Calculated properties

| formula | space group | case | functional | result | experimental value |
|---|---|---|---|---|---|
| Zr2ReTc3 | P63/mmc, No. 194 | - | DFT-r2SCAN | net magnetic moment μ 0.00 μB per atom | - |
| LiSbS2 | P41212, No. 92 | - | r²SCAN+rVV10 | average volume per atom 20.5 A^3/atom | - |
| α-TeO2 | P41212, No. 92 | temperature: 300, bands: hse06, carriers: holes, doping: 19 | r²SCAN's bands fitted to HSE06's (with spin-orbit coupling) | energy gap Eg of the band structure used, at the HSE06+SOC level 4.06 eV | - |
| SrSeO3 | Pnma, No. 62 | - | DFT-r2SCAN | average volume per atom 16.6 A^3/atom | SrSeO3 (P21/m): volume = 15.29 Å³/atom (295 K, diffraction) |
| LiCuWSe4 | I222 | - | r²SCAN+D4 | net magnetic moment μ 0.00 μB per atom | - |
| K2Na2BeP2 | R-3m, No. 166 | - | DFT-HSE06 | calculated bandgap 1.64 eV | - |
| SrCd2In | P4/mmm, No. 123 | wavelength: 532, thickness: 10 | DFT-PBEsol | chroma in the L*a*b* color space 4; α_sol (flat surface) 20 %; T_vis (daylight, 10 nm thick film) 35 %; width of the energy window where the principal components of Re ε differ in sign 0.00 eV; reflectance contrast between polarisations at 532 nm 6 points | - |
| Li3YBi2Se2S4 | C2/m, No. 12 | - | r²SCAN+D4 | calculated smallest valence-to-conduction band separation at the same k-point 2.37 eV | - |
| Cs2OsO4 | I-42d, No. 122 | - | DFT-HSE06 | calculated smallest valence-to-conduction band separation at the same k-point 2.21 eV | - |
| LaAgO2 | I41/amd, No. 141 | - | DFT-HSE06 | calculated smallest valence-to-conduction band separation at the same k-point 2.73 eV | - |
| YI3 | R-3, No. 148 | - | an optimally tuned hybrid (PBE-based, with a spin-orbit correction) | calculated energy difference ΔEg between the smallest direct and fundamental band gaps using the optimally tuned (OT) hybrid 0.40 eV | - |
| gamma-MnS | - | - | DFT-r2SCAN | maximum magnetic moment on an individual atom 4.14 μ_B; magnetisation μ0M 0.00 T; lowest energy among non-FM spin configurations, referenced to FM -174 meV per magnetic atom | ordered moment = 5 μB (wurtzite, for Mn) |
| K2TeS2 | Cmc21 | - | DFT-r2SCAN | D_calc 3.04 g/cm³; E_coh 2.94 eV atom⁻¹ | - |
| TiMoN | P4/nmm, No. 129 | - | DFT-r2SCAN | net magnetic moment μ 0.00 μB per atom | - |
| KLi2Pd2 | P4/nmm | - | r²SCAN, from the optical spectrum | intraband plasma frequency 4.67 eV | - |
| Y2PdAl | Fm-3m, No. 225 | - | DFT-r2SCAN | formation energy from the elements -0.61 eV atom⁻¹ | - |